First-principles data

DFT (PBEsol) predicts that orthorhombic CeNiSn [Pnma, orthorhombic] has a density of 8.646 g/cm³, a mean distance to the nearest neighbour of 2.667 Å, a lattice constant a of 7.345 Å, a lattice constant b of 4.531 Å, a lattice constant c of 7.330 Å and a shortest distance from Sn to another atom of 2.582 Å. In experiments on it, a = 7.54, b = 4.602, c = 7.614 Å (on the paper's own axes).
DFT (PBEsol) gives monoclinic Sc<sub>2</sub>Ga<sub>2</sub>Al<sub>3</sub>N<sub>7</sub> [Cm, monoclinic] a density of 5.075 g/cm³, a mean distance to the nearest neighbour of 2.030 Å, a lattice constant a of 9.383 Å, a lattice constant b of 4.302 Å, a lattice constant c of 6.695 Å and a β of the conventional cell of 98.51 °.
DFT (PBEsol) predicts that BaB2SnO6 [R-3] has a density of 4.817 g/cm³, a mean distance to the nearest neighbour of 1.581 Å, a lattice constant a of 5.031 Å, a lattice constant c of 17.63 Å and a mean distance from the Sn site to its 6 nearest neighbours of 2.055 Å.
DFT (PBE) gives tetragonal Zr<sub>3</sub>TiO<sub>8</sub> [I-42m, tetragonal] a density of 5.494 g/cm³, a mean distance to the nearest neighbour of 1.991 Å, a lattice constant a of 5.073 Å, a lattice constant c of 10.56 Å and a mean distance from the Ti site to its 4 nearest neighbours of 1.863 Å.